According to PET-OMAD-S (machine-learned potential), rhombohedral bismuth (at 1 GPa) has an elastic constant C$_{44}$ of 19.32 GPa, a Poisson's ratio (Hill) of 0.328, a polycrystalline P-wave velocity of 2.389 km/s, a speed of sound (shear waves, polycrystal) of 1.208 km/s and a Debye temperature from elastic wave velocities of 125.2 K. In the lab, Bi (A7, R-3m) at ambient pressure shows a Poisson's ratio of 0.332. In the lab, Bi (R-3m) at ambient pressure shows a C44 of 11.3 GPa (single crystal, 300 K), a longitudinal speed of sound of 2.29 km/s (298 K), a transverse speed of sound of 1.1 km/s (polycrystal, 293 K) and a Debye temperature of 120 K (compiled low-temperature limit).
According to r2SCAN, face-centered cubic palladium has an elastic constant C$_{44}$ of 61.36 GPa, a direction-averaged Drude plasma frequency of 7.294 eV, a ρ × λ (directional average) of 4.502 10⁻¹⁶ Ω m², a Poisson's ratio (Hill) of 0.401, a polycrystalline P-wave velocity of 4.481 km/s and a speed of sound (shear waves, polycrystal) of 1.825 km/s. Experimentally, it has a C44 of 71.7 GPa (at room temperature, on a single crystal), a plasma energy of 5.67 eV (from infrared Drude fit, optical), a Poisson's ratio of 0.39 (polycrystal, 295 K), a longitudinal speed of sound of 4540 m/s (fcc, 293 K) and a transverse speed of sound of 1900 m/s (fcc).
According to PBE, V in Im-3m has an elastic constant C$_{44}$ of 20.03 GPa, a Poisson's ratio (Hill) of 0.414, a polycrystalline P-wave velocity of 5.987 km/s, a speed of sound (shear waves, polycrystal) of 2.297 km/s and a Debye temperature from elastic wave velocities of 326.0 K. In experiments on it, the C44 is 42.5 GPa (single crystal, 293 K, ultrasonic), the Poisson's ratio is 0.36 (bcc), the longitudinal speed of sound is 6.15 km/s, the transverse speed of sound is 2.79 km/s (by ultrasonic measurement, on a polycrystal) and the Debye temperature is 380 K (compiled low-temperature limit).
According to PET-OMAD-S (machine-learned potential), A7 antimony (at 2 GPa) has an elastic constant C$_{44}$ of 37.50 GPa, a Poisson's ratio (Hill) of 0.277, a polycrystalline P-wave velocity of 3.584 km/s, a speed of sound (shear waves, polycrystal) of 1.992 km/s and a Debye temperature from elastic wave velocities of 216.5 K. In the lab, Sb (R-3m) at ambient pressure shows a C44 of 39.3 GPa (single crystal, 295 K), a longitudinal speed of sound of 3.14 km/s (298 K), a transverse speed of sound of 1.73 km/s (293 K) and a Debye temperature of 210 K (calorimetric, low-temperature specific heat). In the lab, Sb (rhombohedral, R-3m) at ambient pressure shows a Poisson's ratio of 0.33 (polycrystal, derived from measured elastic moduli).
At the PET-OMat-S (machine-learned potential) level, HfRuPtSi$_{2}$ in I$\bar{4}$m2 shows an elastic constant C$_{44}$ of 68.30 GPa, a Poisson's ratio (Hill) of 0.314, a polycrystalline P-wave velocity of 5.238 km/s, a speed of sound (shear waves, polycrystal) of 2.727 km/s and a Debye temperature from elastic wave velocities of 363.1 K.
At the PET-OMat-S (machine-learned potential) level, GaYN$_{2}$ in P$\bar{4}$m2 shows an elastic constant C$_{44}$ of 24.28 GPa, a Poisson's ratio (Hill) of 0.368, a polycrystalline P-wave velocity of 5.652 km/s, a speed of sound (shear waves, polycrystal) of 2.579 km/s and a Debye temperature from elastic wave velocities of 351.4 K.
At the SevenNet-l3i5 (machine-learned potential) level, WNb$_{2}$CN$_{2}$ in P$\bar{6}$m2 shows an elastic constant C$_{44}$ of 39.74 GPa, a Poisson's ratio (Hill) of 0.372, a polycrystalline P-wave velocity of 5.879 km/s, a speed of sound (shear waves, polycrystal) of 2.654 km/s and a Debye temperature from elastic wave velocities of 399.0 K.
At the LDA level, Rh in Fm-3m shows an elastic constant C$_{44}$ of 221.0 GPa, a Poisson's ratio (Hill) of 0.260, a polycrystalline P-wave velocity of 6.607 km/s, a speed of sound (shear waves, polycrystal) of 3.763 km/s and a Debye temperature from elastic wave velocities of 526.6 K. In experiments on Rh (Fm-3m), the C44 is 184 GPa (single crystal), the Poisson's ratio is 0.26 (polycrystal, 295 K), the longitudinal speed of sound is 6 km/s, the transverse speed of sound is 3.64 km/s and the Debye temperature is 480.15 K.